Simulation summary

DFT (PBEsol) run on MgCaSeS [Amm2, no. 38], -2.4% strain applied along the [010] axis finished: lowest q = 0 optical phonon frequency ν_opt (minus sign if imaginary) = -89.92 cm⁻¹
SevenNet-0 (machine-learned potential) run on In2Ag2SeSTe2 [P1, no. 1] finished: lowest q = 0 optical phonon frequency ν_opt (minus sign if imaginary) = 31.06 cm⁻¹
DFT (PBEsol) run on PdPt3 [I4/mmm, no. 139], (001) plane strained biaxially by -1.5% finished: lowest q = 0 optical phonon frequency ν_opt (minus sign if imaginary) = 108.5 cm⁻¹
DFT (r2SCAN) run on Cd3PbS4 [Cm, no. 8], biaxially strained by +3% in the (100) plane, cell otherwise fixed finished: lowest q = 0 optical phonon frequency ν_opt (minus sign if imaginary) = 33.26 cm⁻¹
PET-MAD-S 1.6 (machine-learned potential) run on ordered Ba0.5Ca0.5F [R-3m, no. 166] finished: lowest q = 0 optical phonon frequency ν_opt (minus sign if imaginary) = 111.0 cm⁻¹
r²SCAN+D3(BJ) run on W2NbS4Te2 [Cm, no. 8] finished: lowest q = 0 optical phonon frequency ν_opt (minus sign if imaginary) = 79.86 cm⁻¹
DFT (PBEsol) run on PoAlGaS4 [I-4, no. 82] finished: lowest q = 0 optical phonon frequency ν_opt (minus sign if imaginary) = 94.62 cm⁻¹, average ε∞ = 7.461, static refractive index n(0) averaged over directions = 2.731, linear birefringence (e-ray index minus o-ray index) = -0.426
r²SCAN+D3(BJ) run on SrCa2F6 [P-31m] finished: lowest q = 0 optical phonon frequency ν_opt (minus sign if imaginary) = 52.38 cm⁻¹, average ε∞ = 2.030, static refractive index n(0) averaged over directions = 1.425, linear birefringence (e-ray index minus o-ray index) = -0.036
DFT (r2SCAN) run on Ni3Fe2Mn [P4/mmm, no. 123] finished: lowest q = 0 optical phonon frequency ν_opt (minus sign if imaginary) = 131.6 cm⁻¹
PET-OMAD-S (machine-learned potential) run on W2GaC [R3m], +1.2% biaxial strain in the (0001) plane finished: lowest q = 0 optical phonon frequency ν_opt (minus sign if imaginary) = 103.4 cm⁻¹
SevenNet-l3i5+D3(BJ) (machine-learned potential) run on BiNO2F6 [Cmmm, no. 65] finished: lowest q = 0 optical phonon frequency ν_opt (minus sign if imaginary) = -37.99 cm⁻¹
rVV10 run on Sn4Te4SSe3 [Cm, no. 8] finished: lowest q = 0 optical phonon frequency ν_opt (minus sign if imaginary) = 48.42 cm⁻¹
r²SCAN+D3(BJ) run on AuF2 [Cmce, no. 64], -2% strain applied along the [001] axis finished: lowest q = 0 optical phonon frequency ν_opt (minus sign if imaginary) = -129.5 cm⁻¹
PET-OMat-S (machine-learned potential) run on MgPd2Cu [Fm-3m] finished: lowest q = 0 optical phonon frequency ν_opt (minus sign if imaginary) = 134.5 cm⁻¹
DFT (r2SCAN) run on Zn6TiO8 [Fm-3m], +0.75% uniaxial strain along [111] finished: lowest q = 0 optical phonon frequency ν_opt (minus sign if imaginary) = 60.09 cm⁻¹, average ε∞ = 4.712, static refractive index n(0) averaged over directions = 2.171, linear birefringence (e-ray index minus o-ray index) = 0.008
DFT (PBEsol) run on CuSr2O4 [I4/mmm, no. 139], pressurized to 8 GPa finished: lowest q = 0 optical phonon frequency ν_opt (minus sign if imaginary) = 135.0 cm⁻¹
DFT (PBEsol) run on NbLi3O4 [I4/mmm, no. 139], (110) plane strained biaxially by -1.5% finished: lowest q = 0 optical phonon frequency ν_opt (minus sign if imaginary) = -79.09 cm⁻¹
DFT (LDA) run on MoP [P-6m2], +0.8% uniaxial strain along [1-100] finished: lowest q = 0 optical phonon frequency ν_opt (minus sign if imaginary) = 413.7 cm⁻¹
DFT (r2SCAN) run on VYO4 [I41/amd, no. 141], +0.5% strain applied along the [001] axis finished: lowest q = 0 optical phonon frequency ν_opt (minus sign if imaginary) = 94.04 cm⁻¹, orientation-averaged phonon thermal conductivity at 300 K = 8.575 W/(m·K), lattice thermal conductivity perpendicular to the c axis at 300 K = 7.543 W/(m·K), κph ∥ c at 300 K = 10.64 W/(m·K), direction-averaged lattice contribution to the thermal conductivity at 300 K with every element isotopically pure = 8.585 W/(m·K); vs experiment: VYO4 (I41/amd): thermal conductivity = 7 W/(m K) (single crystal, along a, undoped, approximate literature average), thermal conductivity = 9.5 W/(m K) (single crystal, along c, undoped, approximate literature average); unstrained VYO4 (I41/amd): thermal conductivity = 8.9 W/(m K) (in the basal plane, 295 K, quasi-one-dimensional flash method)
DFT (PBEsol) run on MoWSiGe3 [Amm2, no. 38] finished: lowest q = 0 optical phonon frequency ν_opt (minus sign if imaginary) = 136.6 cm⁻¹, total EPC strength λ = 0.104, average distance an electron travels between collisions at 300 K = 22.37 nm
DFT (PBEsol) run on FeVNb [Imma, no. 74], (010) plane strained biaxially by -2.4% finished: lowest q = 0 optical phonon frequency ν_opt (minus sign if imaginary) = 124.8 cm⁻¹
PET-OMat-S (machine-learned potential) run on TlAgGeSe4 [I-4, no. 82] finished: lowest q = 0 optical phonon frequency ν_opt (minus sign if imaginary) = 42.97 cm⁻¹
PBEsol+D3(BJ) run on GaCuAg2F6 [C2/m, no. 12] finished: lowest q = 0 optical phonon frequency ν_opt (minus sign if imaginary) = 36.27 cm⁻¹
DFT (PBEsol) run on ordered In0.8Al0.2Sb [I-4m2, no. 119] finished: lowest q = 0 optical phonon frequency ν_opt (minus sign if imaginary) = 34.13 cm⁻¹, orientation-averaged phonon thermal conductivity at 300 K = 8.505 W/(m·K), lattice thermal conductivity perpendicular to the c axis at 300 K = 9.539 W/(m·K), direction-averaged lattice contribution to the thermal conductivity at 300 K with every element isotopically pure = 8.546 W/(m·K)
DFT (PBEsol) run on AgLiS [Cmme, no. 67] finished: lowest q = 0 optical phonon frequency ν_opt (minus sign if imaginary) = 45.38 cm⁻¹, average ε∞ = 5.968, static refractive index n(0) averaged over directions = 2.443
PET-MAD-S 1.6 (machine-learned potential) run on V2Ti [I4/mmm, no. 139] finished: lowest q = 0 optical phonon frequency ν_opt (minus sign if imaginary) = 199.4 cm⁻¹
DFT (PBEsol) run on AuIrBa2N [P4/mmm, no. 123] finished: lowest q = 0 optical phonon frequency ν_opt (minus sign if imaginary) = 27.63 cm⁻¹
DFT (PBEsol) run on PtPdIr8 [P4/m, no. 83] finished: lowest q = 0 optical phonon frequency ν_opt (minus sign if imaginary) = 117.9 cm⁻¹
DFT (LDA) run on In2AuPd [Fm-3m, no. 225], in the unit cell of PdNiIn2 finished: lowest q = 0 optical phonon frequency ν_opt (minus sign if imaginary) = 122.4 cm⁻¹
GFN1-xTB (tight binding) run on B2NP [Pmn21, no. 31] finished: lowest q = 0 optical phonon frequency ν_opt (minus sign if imaginary) = 208.8 cm⁻¹
DFT (PBEsol) run on Mg2AlGa3O8 [R-3m], +1.5% shear strain between [11-20] and [1-100] finished: lowest q = 0 optical phonon frequency ν_opt (minus sign if imaginary) = 132.7 cm⁻¹, average ε∞ = 3.586, static refractive index n(0) averaged over directions = 1.894
DFT (r2SCAN) run on SnPtRhMn [F-43m, no. 216] finished: lowest q = 0 optical phonon frequency ν_opt (minus sign if imaginary) = 96.43 cm⁻¹